Calculated properties

## F6IRb (R-3m, #166)
r²SCAN0 results
calculated band gap: 6.20 eV

## AlLaSe2 (Pmn21, #31)
HSE results
calculated band gap: 1.64 eV

## As4IrNiRu2Sr2 (C222, #21), biaxially strained by -2.4% in the (010) plane
r²SCAN results
calculated band gap: 0.00 eV

## BeCN2 (I-4m2, #119), at a pressure of 10 GPa
GGA-PBEsol results
calculated band gap: 3.30 eV

## At4Se3TeY4 (Cm, #8)
HSE06+D3(BJ) results
calculated band gap: 2.36 eV

## CCrN2Nb2 (Immm, #71), biaxially strained by +3% in the (010) plane
HSE results
calculated band gap: 0.00 eV

## Al7P4Sb3 (R3m, #160)
HSE results
calculated band gap: 0.86 eV

## Ge4NbV4 (I4/m, #87)
rMGGAC results
calculated band gap: 0.00 eV

## InIrO4 (I41md, #109), in the IrAlO4 lattice
GGA-PBEsol results
calculated band gap: 0.00 eV

## AuCaF5 (P-1, #2), +1% (001) biaxial strain, out-of-plane dimension fixed
DD-RSH-CAM results
calculated band gap: 8.88 eV

## Mg2SeTe (I-42d, #122)
evGW0@PBEsol results
calculated band gap: 3.62 eV

## Ag3AsO4 (P-43n), +1% biaxial strain in the (001) plane
HSE results
calculated band gap: 1.25 eV
measured: Ag3AsO4 (P-43n): optical gap 1.55 eV (from a Tauc plot for direct transitions, at an unstated temperature, by diffuse reflectance, on a powder)

## GeSSnTe (Pmn21, #31)
r²SCAN results
calculated band gap: 0.74 eV

## rocksalt ScSe, biaxially strained by -2% in the (001) plane
MS1 results
calculated band gap: 0.00 eV

## AsCu2PPt2S4 (Cm, #8), at a pressure of 12 GPa
HSE results
calculated band gap: 0.76 eV

## cubic FeO3Sr, biaxially strained by -3% in the (110) plane
HSE results
calculated band gap: 0.00 eV
measured: FeO3Sr (Pm-3m): band gap 0.0 eV (film, ellipsometry)